1. rock-salt NaF (space group Fm-3m): PBEsol bulk modulus 50 GPa [observed: bulk modulus 46.4 GPa (villiaumite, static compression)]
2. c-boron nitride: PW91 theoretical smallest direct gap 8.878 eV [observed: BN (hexagonal (layered), P63/mmc): smallest direct gap 6.42 eV (film, 300 K, photocurrent excitation spectroscopy)]
3. Ga₂AlAs₃ (space group P3m1, no. 156): HSE06@PBE theoretical smallest direct gap 1.544 eV
4. carbon (space group Fd3̄m, no. 227), -1% biaxial strain in the (001) plane: GFN1-xTB (tight binding) volume 5 Å³ per atom [observed: unstrained C (Fd-3m): volume 5.67 Å³/atom (293 K, diffraction)]
5. SrPbW2O8 (space group I-4): PBEsol hole mass (harmonic mean over directions) 2.154 m_e, shear modulus (Hill average) 28.46 GPa, Young's modulus (Hill average) 75.59 GPa, highest zone-centre vibration of the computed cell 903.8 cm⁻¹, energy of mixing from PbWO4 and SrWO4 in the I41/a structure -0.684 meV/atom, Poisson's ratio (Hill average) 0.328
6. indium mononitride, +1.2% biaxial strain in the (0001) plane: PET-OMat-S (machine-learned potential) volume 16 Å³ per atom [observed: unstrained InN (P63mc): volume 15.39 Å³/atom (diffraction)]
7. aluminium antimonide, -3% uniaxial strain along [110]: PBEsol longitudinal speed of sound in a polycrystal 4.733 km/s, transverse speed of sound in a polycrystal 2.602 km/s, elastic Debye temperature 282.0 K [observed: unstrained AlSb (F-43m): longitudinal speed of sound 4.91 km/s, transverse speed of sound 2.84 km/s; unstrained AlSb (zincblende, F-43m): Debye temperature 292 K (300 K)]
8. HfZrMo2N4 (space group P4/mmm): HSEsol theoretical band gap 0.0 eV
9. rutile SnO2 (space group P42/mnm), -3% biaxial strain in the (001) plane: LDA energy relative to the unstrained cell 22.18 meV/atom, mean in-plane stress, positive in tension -10.49 GPa
10. hexagonal cadmium(II) selenide, at 4 GPa: PBEsol elastic Debye temperature 157.3 K [observed: CdSe (P63mc) at ambient pressure: Debye temperature 182 K]
11. HfSiC2 (space group P-4m2): vdW-DF-cx shear modulus (Hill average) 40.97 GPa, Young's modulus (Hill average) 114.0 GPa, elastic constant C11 320.6 GPa, elastic constant C12 63.02 GPa, elastic constant C13 131.8 GPa, elastic constant C33 278.9 GPa
12. iridium: PET-OMAD-S (machine-learned potential) Poisson's ratio (Hill average) 0.225, longitudinal speed of sound in a polycrystal 5.675 km/s, transverse speed of sound in a polycrystal 3.382 km/s, elastic Debye temperature 462.1 K [observed: Poisson's ratio 0.26, longitudinal speed of sound 5380 m/s (fcc, 293 K), transverse speed of sound 3.145 km/s (298 K, quasi-isotropic), Debye temperature 420 K (low-temperature value)]